1. Zn₃CoBr₈, free-standing 2D crystal: r²SCAN largest spin moment on one atom 2.593 μB
2. hcp Re, (112̄0) plane strained biaxially by +1%: PBE (remark: doubtful) mean Fermi velocity 4.987 10⁵ m/s
3. L10 NiPd, ordered P4/mmm structure with 67% unlike-atom pairs: PBEsol volume 12.6 Å³/atom
4. zincblende InP (F4̄3m), +2% axial strain along [111] at fixed cross-section: RPBE hole mass (harmonic mean over directions) 0.077 m_e, energy relative to the unstrained cell 3.181 meV/atom, uniaxial stress, positive in tension 2.119 GPa; vs experimental value: unstrained InP (sphalerite, F-43m): hole mass 0.4 m_e
5. GeSiO4 (P21): PET-MAD-S 1.6 (machine-learned potential) volume 14.5 Å³/atom
6. RuSbAs (Pmn21), +2% biaxial strain in the (010) plane: PET-OMat-S (machine-learned potential) energy relative to the unstrained cell 10.23 meV/atom, mean in-plane stress, positive in tension 4.125 GPa
7. skutterudite RhSb₃: r²SCAN lowest optical phonon at the zone centre (negative if imaginary) 80.59 cm⁻¹
8. BiAl3O6 (R3): BLYP hole mass (harmonic mean over directions) 2.027 m_e
9. LuBiSc₂O₆ (P4/mmm): LDA lowest optical phonon at the zone centre (negative if imaginary) -239.3 cm⁻¹
10. HfSSe (P2/m), -1% strain applied along the [001] axis: PBE+D3(BJ) lattice constant a 5.966 Å, lattice constant b 3.665 Å, lattice constant c 6.257 Å, density 7.032 g/cm³, mean distance to the nearest neighbour 2.573 Å, shortest distance from S to its first shell of neighbours 2.530 Å
11. spinel In₂CdS₄: LAK hole mass (harmonic mean over directions) 0.969 m_e; vs experimental value: hole mass 0.3 m_e
12. LuYAl₂O₆ (P4/mmm), at a pressure of 3 GPa: HSE06@PBE computed smallest direct gap 5.527 eV
13. CoNi₃ (Cmmm): MACE-MPA-0 (machine-learned potential) (remark: without LO-TO splitting) highest zone-center phonon frequency 283 cm-1
14. Al₅P₂As₃ (Imm2): PET-MAD-S 1.6 (machine-learned potential) shear modulus (Hill average) 42.87 GPa, Young's modulus (Hill average) 107.3 GPa, Poisson's ratio (Hill average) 0.252, Vickers hardness (empirical estimate) 6.474 GPa, longitudinal speed of sound in a polycrystal 6.363 km/s, transverse speed of sound in a polycrystal 3.665 km/s
15. wurtzite AlN (P6₃mc), (0001) plane strained biaxially by +3.6%: r²SCAN volume 10.9 Å³/atom; vs experimental value: unstrained AlN (P63mc): volume 10.43 Å³/atom (diffraction)
16. PX-phase PbTiO₃, +2% strain applied along the [001] axis: PBE computed band gap 2.32 eV
17. HfTi₄Se₁₀ (P3̄m1), (0001) plane strained biaxially by -0.8%: PBE (remark: doubtful: the average over energy may be far from the value at the Fermi level itself, and can even change the other way) density of states within about 0.4 eV of the Fermi level 0.294 states/eV per atom
18. SrBiNO₂ (I4/mcm): PBEsol (remark: doubtful) density of states within about 0.4 eV of the Fermi level 0.342 states/eV per atom
19. WMo3S8 (Pmm2), +5.4% shear strain between [100] and [010]: HSE06 computed smallest direct gap 2.056 eV
20. Ca₂ZnO₂Cl₂ (I4/mmm), at a pressure of 10 GPa: PBEsol hole mass (harmonic mean over directions) 0.682 m_e
21. Li₂Zn₂PAs (R3m), (0001) plane strained biaxially by +2.4%: HSE06@PBE computed band gap 1.45 eV
22. In₂SbAlN₄ (I4̄): SevenNet-l3i5 (machine-learned potential) (remark: without LO-TO splitting) highest zone-center phonon frequency 616 cm-1
23. Sn3GeO8 (P2), +1% uniaxial strain along [010]: HSE06@PBE computed smallest direct gap 3.007 eV
24. ZrSnSe₄ (I4̄), (110) plane strained biaxially by +3%: SevenNet-0 (machine-learned potential) energy relative to the unstrained cell 2.851 meV/atom, mean in-plane stress, positive in tension 0.488 GPa
25. Co2FeAl (Cmmm), Cmmm order with 67% unlike pairs: PET-OMat-S (machine-learned potential) shear modulus (Hill average) 98.92 GPa, Young's modulus (Hill average) 251.6 GPa, highest zone-centre vibration of the computed cell 375.7 cm⁻¹, energy relative to the Cmmm order with 50% unlike pairs -12.72 meV/atom
26. AgLi₆BiO₆ (R3̄m): MACE-MPA-0 (machine-learned potential) (remark: without LO-TO splitting) highest zone-center phonon frequency 579 cm-1
27. Pt3PdGe2Si2 (Pm), at 2 GPa: r²SCAN density of states within about 0.2 eV of the Fermi level 0.241 states/eV per atom
28. CuNbO₃ (C2/m): HSE03 computed band gap 1.99 eV; vs experimental value: CuNbO3 (phase not stated): band gap 2.0 eV (approximate)
29. L12 FeNi₃ (Pm3̄m), +1.5% axial strain along [111] at fixed cross-section: EAM (force field) energy relative to the unstrained cell 4.059 meV/atom, uniaxial stress, positive in tension 7.933 GPa
30. HfWTi₂O₈ (Cmmm), -3% strain applied along the [100] axis: PBEsol computed band gap 0.00 eV
31. Bi₂Te₃, free-standing 2D crystal: HSE06 computed band gap 1.46 eV
32. CaF2-type NiSi₂, -3% strain applied along the [001] axis: PET-OMAD-S (machine-learned potential) lowest optical phonon at the zone centre (negative if imaginary) 304.7 cm⁻¹